Cs3Na6SbAs2O12 [I222, no. 23], shear strain of +1.5% between the [010] and [001] directions | DFT-HSE06 | calculated VBM–CBM gap: 4.63 eV
Ti2MnRh2PdGa2 [P-4m2] | AM05 | mean density of states in a window of roughly ±0.2 eV centred on EF: 0.352 states/eV per atom
Ta5Nb3N8 [Amm2, no. 38] | DFT-r2SCAN | θD from the mean sound velocity: 635.4 K
Ir2NiCu2Al5 [Cm, no. 8] | DFT-r2SCAN | distance from copper to the closest atom in its first coordination shell: 2.475 Å | longest Cu bond length in the first coordination shell: 2.839 Å
Fe3GaN [Cmcm, no. 63], (001)-plane biaxial strain: +1.5%, cell clamped out of plane | DFT-PBEsol | mean density of states in a window of roughly ±0.2 eV centred on EF: 0.854 states/eV per atom | spin polarisation in the vicinity of the Fermi level: -56.74 % | maximum atom-resolved spin moment: 1.855 μ_B | E_strain: 6.381 meV per atom | mean in-plane normal stress in the tension-positive convention: 6.230 GPa
rock-salt LaP | AM05 | mean density of states in a window of roughly ±0.2 eV centred on EF: 0.126 states/eV per atom
Y3FeInS7 [P63, no. 173] | DFT-r2SCAN | isotropic shear modulus μ (Hill approximation): 35.19 GPa | isotropic Young's modulus in the Voigt–Reuss–Hill (VRH) scheme: 90.00 GPa | c11: 111.8 GPa | c12: 39.83 GPa | c13: 44.23 GPa
HfClI3 [P63mc, no. 186] | r2SCAN+D3(BJ) | average volume per atom: 44.6 A^3/atom
MnFe2PtNi2 [P2/m, no. 10] | PET-OMat-S (machine-learned potential) | heat of formation: -0.10 eV/atom
Sc4CSeS2 [Imma, no. 74], Imma-ordered, unlike-pair fraction 46% | DFT-r2SCAN | average volume per atom: 17.2 A^3/atom
Cd2SSe [I41/amd, no. 141] | DFT-r2SCAN | lattice parameter a: 5.582 Å | unit-cell parameter c: 11.14 Å | D_calc: 6.426 g/cc | average nearest-neighbor distance ⟨dNN⟩: 2.727 Å
MgTaRuAu [F-43m] | PBEsol+DMFT | largest local d moment surviving at long times in the paramagnet: 0.192 μ_B | largest instantaneous d-shell magnetic moment: 1.456 μ_B | quasiparticle mass enhancement: 1.119
W2N3 [P63/mmc, no. 194], +2.4% strain applied along the [0001] axis | rVV10 | average volume per atom: 11.8 A^3/atom
LiCu2AgZrSe4 [P-42m, no. 111] | DFT-PBEsol | average volume per atom: 22.4 A^3/atom
KHSeO3 [P-1, no. 2] | DFT-r2SCAN (remark: doubtful) | reciprocal of the direction-averaged inverse hole effective mass: 3.037 m_e
Ag3BiO4 [P-43m] | WC | calculated VBM–CBM gap: 0.00 eV
CoInSn [F-43m] | DFT-HSE06 | average volume per atom: 19.0 A^3/atom
Ru2VO6 [Cmmm, no. 65] | DFT-PBEsol | heat of formation: -1.55 eV/atom
PbLa2Nb2O9 [I4/mmm, no. 139] | rMS-RPBEl | reciprocal of the direction-averaged inverse hole effective mass: 0.936 m_e
O [P42/mnm], at 1.5 GPa | TASK | maximum atom-resolved spin moment: 0.841 μ_B
GdLiS2 [R-3m, no. 166] | revPBE0 | maximum atom-resolved spin moment: 6.857 μ_B
SrTaNO2 [Ima2, no. 46], -1.5% (001) biaxial strain | DFT-HSE06 | lattice parameter a: 5.625 Å | b-axis lattice constant: 5.651 Å | unit-cell parameter c: 8.050 Å | D_calc: 8.167 g/cc | average nearest-neighbor distance ⟨dNN⟩: 2.096 Å | distance from strontium to the closest atom in its first coordination shell: 2.554 Å
W4Mo3 [R-3m, no. 166], +2.4% (0001) biaxial strain | DFT-HSE06 | calculated VBM–CBM gap: 0.00 eV
FeSi-type RuSi [P213, no. 198], +1.5% (111) biaxial strain | HISS | calculated smallest valence-to-conduction band gap at the same k-point: 1.085 eV; vs experiment: unstrained RuSi (P213): band gap 0.26 eV (electrical transport)
CuBi2O6 [C2, no. 5] | DFT (LDA) | mean density of states in a window of roughly ±0.2 eV centred on EF: 0.538 states/eV per atom | maximum atom-resolved spin moment: 0.000 μ_B
Fe3Pd [Cmmm, no. 65] | DFT-PBEsol | average volume per atom: 12.3 A^3/atom; vs experiment: Fe3Pd (Pm-3m): volume 13.91 Å³/atom (diffraction)
tetragonal SrSnO3 [I4/mcm, no. 140], P = 3 GPa | DFT-PBEsol | calculated VBM–CBM gap: 2.12 eV; vs experiment: SrSnO3 (orthorhombic, Pnma) at ambient pressure: optical gap 3.88 eV (powder, UV-Vis reflectance)
BaTiO3 [Amm2], +4.5% shear strain between [010] and [100] | DFT-HSE06 | electron effective mass m*: 0.81 m_e; vs experiment: unstrained BaTiO3 (phase not stated): electron mass 10 m_e (smallest effective mass, slightly oxygen-deficient)
C7H10NO5P [P-1, no. 2] | rVV10 | average volume per atom: 9.1 A^3/atom; vs experiment: volume 9.23 Å³/atom (100 K, diffraction)
PbSiO3 [Pm-3m, no. 221] | GAM | heat of formation: -1.44 eV/atom; vs experiment: PbSiO3 (alamosite, P2/c): formation enthalpy -273.83 kcal/mol
Co2B [Fddd, no. 70], FM state | DFT-PBEsol | mean density of states in a window of roughly ±0.4 eV centred on EF: 1.012 states/eV per atom | spin polarisation in the vicinity of the Fermi level: -42.41 % | maximum atom-resolved spin moment: 0.994 μ_B; vs experiment: Co2B (tetragonal CuAl2-type, I4/mcm): ordered moment 0.8 μB (for Co)
C6H15N3O7 [P21, no. 4], P = 1.5 GPa | LAK | calculated VBM–CBM gap: 4.34 eV